First-principles data

SnZrSi4C2Ge4 (Pmm2, #25), (1,1) superlattice
functional: GGA-PBE
remark: doubtful
density of states within about 0.4 eV of the Fermi level: 0.336 states/eV per atom

W2Ta2TiZr (Pmna, #53), (2,2) superlattice
functional: GGA-PBE
remark: doubtful
density of states within about 0.4 eV of the Fermi level: 0.750 states/eV per atom

YTaSiGe (Pmc21), 1 + 1 superlattice
functional: GGA-PBEsol
density of states within about 0.4 eV of the Fermi level: 0.333 states/eV per atom

ZrHfN2 (P-6m2, #187)
functional: GGA-PBE
density of states within about 0.4 eV of the Fermi level: 0.258 states/eV per atom

Pd4LaSrGe4 (Pmmn, #59), (2,2) superlattice
functional: r²SCAN
density of states within about 0.4 eV of the Fermi level: 0.549 states/eV per atom

NbWSe2S2 (P-6m2), 2 + 2 superlattice
functional: GFN1-xTB (tight binding)
density of states within about 0.4 eV of the Fermi level: 0.573 states/eV per atom

fcc Ir (Fm-3m, #225)
functional: BLYP
density of states within about 0.4 eV of the Fermi level: 1.000 states/eV per atom
Drude plasma energy (mean over directions): 10.54 eV
resistivity times mean free path, ρλ (mean over directions): 3.679 10⁻¹⁶ Ω m²
experimental value: Ir (Fm-3m): product of resistivity and mean free path = 3.8 10⁻¹⁶ Ω m² (film, 295 K, by Fuchs' model, Fuchs-Sondheimer fit of resistivity against thickness)

InTlK2O2Se2 (Pmm2, #25), (1,1) superlattice
functional: PBE+D3
density of states within about 0.4 eV of the Fermi level: 0.219 states/eV per atom

Bi2O2Te (I4/mmm, #139)
functional: GGA-PBEsol
density of states within about 0.4 eV of the Fermi level: 0.068 states/eV per atom

ZnTiCSe (Pmm2)
functional: r²SCAN
density of states within about 0.4 eV of the Fermi level: 0.123 states/eV per atom

CsCl-type MgLi
functional: GGA-PBE
density of states within about 0.4 eV of the Fermi level: 0.411 states/eV per atom
shear modulus (Hill average): 16.91 GPa
Young's modulus (Hill average): 41.57 GPa
elastic constant C11: 35.90 GPa
elastic constant C12: 20.46 GPa
elastic constant C44: 28.38 GPa

AuAgNaAs (Amm2, #38), (1,1) superlattice
functional: r²SCAN
density of states within about 0.4 eV of the Fermi level: 0.099 states/eV per atom

MoNbSe2S2 (Pm, #6), (2,2) superlattice
functional: optB88-vdW
density of states within about 0.4 eV of the Fermi level: 0.483 states/eV per atom

WNb (Pm-3m, #221), (1,1) superlattice
functional: PW91
density of states within about 0.4 eV of the Fermi level: 0.665 states/eV per atom

Ta2CN (P-62m, #189), (2,2) superlattice
functional: GGA-PBEsol
density of states within about 0.4 eV of the Fermi level: 0.308 states/eV per atom

NbHfC2 (P-6m2, #187)
functional: LDA
density of states within about 0.4 eV of the Fermi level: 0.283 states/eV per atom

NiAuMgZn (P4/mmm), 2 + 2 superlattice
functional: GGA-PBE
density of states within about 0.4 eV of the Fermi level: 0.420 states/eV per atom

AlZrHfAsTe2 (Pmm2, #25), (1,1) superlattice
functional: GGA-PBE
density of states within about 0.4 eV of the Fermi level: 0.218 states/eV per atom

WFe (P4/nmm, #129), (2,2) superlattice
functional: GGA-PBEsol
remark: not the ground state
density of states within about 0.4 eV of the Fermi level: 0.971 states/eV per atom
spin polarisation near the Fermi level: -7.41 %
largest spin moment on one atom: 1.734 μB
Drude plasma energy (mean over directions): 4.750 eV
Drude plasma energy (in the basal plane): 4.741 eV
Drude plasma energy (along c): 4.769 eV

Mo6AlIr (Pm-3), 1 + 1 superlattice
functional: GGA-PBE
remark: doubtful
density of states within about 0.4 eV of the Fermi level: 0.850 states/eV per atom

HfZrV2Re2 (Imm2), 1 + 1 superlattice
functional: BLYP
density of states within about 0.4 eV of the Fermi level: 0.703 states/eV per atom

PdIr (P-6m2), 1 + 1 superlattice
functional: GGA-PBE
density of states within about 0.4 eV of the Fermi level: 1.667 states/eV per atom
shear modulus (Hill average): 76.27 GPa
Young's modulus (Hill average): 208.0 GPa
highest zone-centre vibration of the computed cell: 199.1 cm⁻¹

InCuAu2 (Pmmm, #47)
functional: WC
density of states within about 0.4 eV of the Fermi level: 0.293 states/eV per atom

Ti2PI (P-6m2, #187)
functional: LDA
density of states within about 0.4 eV of the Fermi level: 0.712 states/eV per atom